Calculated properties

compound & symmetry & case & experiment & method & remark & result \\
\hline
ZrHfCO & No. 123 & same cell size and shape as HfZrCN & - & SCAN & - & density of states within about 0.2 eV of the Fermi level 0.347 states/eV per atom; mean Fermi velocity 7.740 10⁵ m/s \\
Na2AgAuF8 & Fmmm & - & - & PET-MAD-S 1.6 (machine-learned potential) & - & elastic Debye temperature 284.1 K \\
BiInRb$_{2}$IBr$_{5}$ & No. 1 & - & - & r2SCAN meta-GGA & - & lowest optical phonon at the zone centre (negative if imaginary) 26.27 cm⁻¹; mean electronic relative permittivity 4.572; long-wavelength refractive index (mean over directions) 2.138 \\
BiAuCaSr & No. 216 & - & - & r2SCAN meta-GGA & - & hole mass (harmonic mean over directions) 0.127 m_e; shear modulus (Hill average) 20.29 GPa; Young's modulus (Hill average) 52.46 GPa; elastic constant C11 90.62 GPa; elastic constant C12 17.89 GPa \\
Co3Al & Fm-3m & - & - & r2SCAN meta-GGA & - & volume 11 Å³ per atom \\
Sn$_{2}$ZrS$_{4}$Se$_{2}$ & No. 156 & under 2 GPa & - & r2SCAN+D3(BJ) & - & computed band gap 0.8 eV \\
CuSr & No. 166 & - & - & rev-vdW-DF2 & - & density of states within about 0.2 eV of the Fermi level 0.584 states/eV per atom \\
Sn$_{2}$Au & No. 58 & - & Sn2Au (Pbca): volume = 23.88 Å³/atom (diffraction) & BEEF-vdW & doubtful: it relaxed to a cell whose proportions differ from the given one's by over 8% & volume 27 Å³ per atom \\